1. Ga4NiPd3 [R3], Au incorporated on the Ni sublattice, 1 in 4: DFT (r2SCAN) density of states within about 0.4 eV of the Fermi level 0.253 states/eV per atom
2. Ni7Si [Fm-3m], In incorporated on the Si sublattice, 1 in 4: DFT (PBEsol) (remark: doubtful: the average over energy may be far from the value at the Fermi level itself, and can even change the other way) spin polarisation near the Fermi level -34.85 %
3. MgMn2Cl6 [C2/m], sheet, 1 layer: HISS (remark: not the ground state) net magnetic moment 1.11 μB/atom
4. CoRu5Nb2Ta2 [Cm]: DFT (r2SCAN) density 12.29 g/cm³, mean distance to the nearest neighbour 2.604 Å, lattice constant a 14.22 Å, lattice constant b 4.202 Å, lattice constant c 5.360 Å, β of the conventional cell 110.2 °
5. SnAu2Cu3 [C2]: hybrid DFT (HSE06) calculated band gap 0.00 eV
6. SrAl4O7 (strontium dialuminate) [C2/c], Ta incorporated on the Al sublattice (site 2 of 2), 1 in 8: hybrid DFT (HSE06) substitution energy 4.24 eV
7. anti-CdI2-type dititanium oxide, W incorporated on the Ti sublattice, 1 in 18: PET-OMAD-S (machine-learned potential) substitution energy 2.23 eV
8. In12GaSn3 [P4/mmm], neutral In vacancy (site 5 of 5), 32-atom cell, from the pure elements: DFT (r2SCAN) formation energy 0.07 eV
9. YAgS2 [P2/m], (100) surface, 6.5 Å film: hybrid DFT (HSE06) surface energy 0.33 J/m2
10. Ta4NbMo3 [Pmmm], neutral Ta vacancy (next to 6 Mo, 2 Nb and 6 Ta), 32-atom cell, from the pure elements: DFT (PBEsol) formation energy 4.24 eV
11. FeZnPO5 [P-1]: hybrid DFT (HSE06) calculated widest gap near the Fermi level 3.404 eV, calculated gap between filled and empty levels 3.404 eV, largest spin moment on one atom 4.112 μB
12. BaAg2Zn2 [I4/mmm], (100) surface, 7.1 Å film: WC surface energy 0.94 J/m2
13. Ag6AuCuSc4 [I4mm]: DFT (r2SCAN) formation energy -0.37 eV/atom
14. Al4Pt5Cu3Ru2 [Amm2]: rMS-RPBEl density of states within about 0.4 eV of the Fermi level 0.644 states/eV per atom
15. GaIn5P6(1 0 0) slab [C2], 6.2 Å film: MS0 electron affinity 4.36 eV
16. Ru3Ti2Sb2 [R3m]: SevenNet-0 (machine-learned potential) volume 17.3 Å³/atom
17. Ni4Pd3PtSi8 [Pm], Al incorporated on the Ni sublattice (10-fold site), 1 in 8: DFT (r2SCAN) substitution energy 2.09 eV
18. alpha-Si3N4 [P31c], Nb substituting for Si (site 2 of 2), 1 in 24: hybrid DFT (HSE06) (remark: doubtful: the cell isn't fully relaxed) calculated widest gap near the Fermi level 2.591 eV, calculated gap between filled and empty levels 1.673 eV, net spin moment of the cell 1 μB, largest spin moment on one atom 0.479 μB; vs expt.: undoped Si3N4 (P31c): optical gap 5.6 eV (powder, diffuse reflectance edge)
19. Ti4CO(1 1 0) slab [I41md], 4.9 Å film: DFT (PBEsol) work function 3.38 eV
20. Ti2ZrN4 [Cmcm]: PET-OMat-S (machine-learned potential) volume 10.5 Å³/atom
21. Ru2WTa3(1 0 1) slab [P4/mmm], 12.0 Å film: DFT (r2SCAN) density of states within about 0.2 eV of the Fermi level 0.745 states/eV per atom
22. AgPdF6 [P-1]: r2SCAN+rVV10 (remark: doubtful: the average over energy may be far from the value at the Fermi level itself, and can even change the other way) density of states within about 0.4 eV of the Fermi level 0.475 states/eV per atom
23. AlGa2N2P [P63mc], Hg incorporated on the Ga sublattice (3-fold site), 25% Hg: MVS density of states within about 0.4 eV of the Fermi level 0.168 states/eV per atom
24. Ga4Fe4Y3 [I-43m]: DFT (PBEsol) calculated band gap 0.00 eV